Calculated properties

Compound, Symmetry, Method, Average volume per atom [A^3/atom], observed
Tm2YbSe4, "Pnma, orthorhombic", r2SCAN+rVV10, 25.1, -
La5Si3N, "I4/mcm, tetragonal", r²SCAN, 26.5, -
Zr5Sn3S, P63/mcm, r²SCAN, 21.1, -
BaLa4, "I4/mmm, tetragonal", r²SCAN, 42.9, -
PuCoGa, "P-62m, hexagonal", r²SCAN, 17.3, -
ScCo4B4, "P42/nmc, tetragonal", r²SCAN, 9.2, -
GaTiSnCl6, "C2, monoclinic", r2SCAN+U+rVV10, 27.4, -
Ag2HPO4, "P3112, trigonal", r²SCAN, 12.4, volume = 12.46 Å³/atom (diffraction)
ScMgB, "P-3m1, trigonal", r²SCAN, 16.7, -
Hf5Sn3Se, "P63/mcm, hexagonal", r²SCAN, 20.9, -
LiCoF6, "P-1, triclinic", r2SCAN+U, 11.0, -
C5H8O7P2S2, "C2/c, monoclinic", r2SCAN+rVV10, 10.4, "volume = 10.60 Å³/atom (100 K, diffraction)"
Ce2H2I3Cl, "P3m1, trigonal", r2SCAN+rVV10, 27.2, -
ScTi2Pt3, "P2/m, monoclinic", r²SCAN, 16.1, -
FeZn2Ga, "I4/mmm, tetragonal", r²SCAN, 13.3, -
LaCuMgTe3, "P21/m, monoclinic", r2SCAN+rVV10, 27.9, -